crystal  symmetry  case  experimental value  functional  remark  result
Ti5Si3  P63/mcm  -  formation enthalpy -579.5 kJ/mol, or -0.7508 eV/atom (hexagonal, 298 K)  DFT (r2SCAN)  -  energy of formation -0.80 eV/atom
orthorhombic VAgCs2S4  Fddd  -  -  vdW-DF3-opt2  -  calculated band gap 1.38 eV
CoGa3  P42/mnm  -  formation enthalpy -118 kJ/mol (give or take 0.023, by high-temperature direct synthesis calorimetry)  DFT (PBE)  -  energy of formation -0.25 eV/atom
trigonal Nb4Sr5O15  P-3c1  -  -  DFT (PBE)  of the electrons alone, at long wavelengths  refractive index 2.20; birefringence 0.152
tetragonal WOCl4  I4  -  -  B3LYP  it relaxed far from the starting structure  highest phonon at Γ with LO-TO splitting 934 cm⁻¹
tetragonal YPO4  -  -  -  r2SCAN+D4  the highest of several in any direction  LO phonon at Γ 1190 cm⁻¹
cubic RhSb3  Im-3  -  bulk modulus 95 GPa (skutterudite)  DFT (PBE)  -  bulk modulus 88 GPa
triclinic BaPdI4O12  P1  -  -  r2SCANh  -  energy of formation -0.70 eV/atom
Re2C  P63/mmc  -  -  vdW-DF2  -  volume 12.4 Å³/atom
trigonal HfCs2F6  P-3m1  -  -  r2SCAN-L  without LO-TO splitting  top optical phonon 580 cm-1
rutile MgF2  P42/mnm  -  formation enthalpy -1124.2 kJ/mol (298 K)  rVV10  -  energy of formation -3.72 eV/atom
tetragonal PbLi2GeS4  I-42m  -  -  vdW-DF3-opt2  -  energy of formation -0.88 eV/atom
alpha-P4S3  Pnma  -  formation enthalpy -37 kcal/mol, or -0.229 eV/atom (298 K)  DFT (r2SCAN)  -  energy of formation -0.17 eV/atom
cubic BeTe  F-43m  -  electronic permittivity 7 (zinc blende, 298 K, infrared reflection)  HSEsol  -  electronic permittivity 6.86
CdI2-type MgI2  -  -  volume 34.18 Å³/atom (150 K, diffraction)  r2SCAN+D3  -  volume 34.4 Å³/atom
thenardite (Na2SO4)  Fddd  based on the r2SCAN crystal structure  refractive index 1.477 (thenardite, at 589 nm), size of the birefringence 0.015 (thenardite, single crystal, at 589 nm)  r2SCAN with independent particles and r2SCAN's gap, at long wavelengths  -  refractive index 1.55; birefringence 0.0133
ZrSe3  P21/m  -  optical gap 1.25 eV (ZrSe3 type)  DFT (PBE)  -  calculated band gap 0.43 eV
rock salt SrTe  Fm-3m  -  -  DFT (r2SCAN)  -  volume 37.7 Å³/atom
CoTiO3  R-3  -  electronic permittivity 5.18 (ilmenite, single crystal, in the basal plane, 300 K, far-infrared reflectivity fit)  revPBE+D3  D3 may have made this false  electronic permittivity 12.1
TmFeO3  Pnma  -  volume 11.10 Å³/atom (diffraction)  r2SCAN+D4  -  volume 10.8 Å³/atom
chalcopyrite SnZnAs2  I-42d  using the r2SCAN-rVV10 relaxed structure  band gap 0.7 eV  PBE0  -  calculated band gap 1.31 eV
ceria (CeO2)  Fm-3m  -  C44 60 GPa (Brillouin scattering)  revPBE  -  elastic constant C33 319 GPa; elastic constant C44 42.5 GPa; elastic constant C66 42.5 GPa
orthorhombic Ta3N5  Cmcm  -  Ta3N5 (orthorhombic Ta3N5, Cmcm): highest zone-centre phonon 910 cm⁻¹ (film, 300 K, Raman spectroscopy)  DFT (r2SCAN)  without LO-TO splitting  top optical phonon 897 cm-1
marcasite-type FeSe2  Pnnm  -  -  AM05  -  elastic constant C33 262 GPa; elastic constant C44 76.5 GPa; elastic constant C66 131 GPa
orthorhombic W3Al2O12  Pbcn  -  -  DFT (r2SCAN)  -  cohesive energy 6.41 eV per atom
orthorhombic HgBaS2  Pmc21  using the r2SCAN-rVV10 relaxed structure  -  hybrid DFT (HSE06)  -  calculated band gap 1.97 eV
delafossite PdCoO2  R-3m  -  bulk modulus 224 GPa (delafossite, 3rd-order Birch-Murnaghan fit, high-pressure XRD)  optB88-vdW  -  bulk modulus 210 GPa
tetragonal ZrSiS  P4/nmm  -  highest zone-centre phonon 347 cm⁻¹ (tetragonal PbFCl-type, single crystal, 300 K, Raman spectroscopy)  HSEsol  without LO-TO splitting  top optical phonon 355 cm-1
barite (BaSO4)  -  based on the r2SCAN crystal structure  formation enthalpy -1473.2 kJ/mol (298 K)  RPA  -  energy of formation -2.44 eV/atom
BaB6  Pm-3m  -  a = 4.271 Å (CaB6 type, 300 K, X-ray diffraction)  HSE06+D3  -  lattice constant a 4.218 Å
marcasite-type RuAs2  -  -  volume 16.61 Å³/atom (diffraction)  SCAN  -  volume 16.6 Å³/atom
cubic SnTe  -  -  bulk modulus 37.8 GPa (isotropic average of measured elastic constants)  OFR2  -  bulk modulus 49 GPa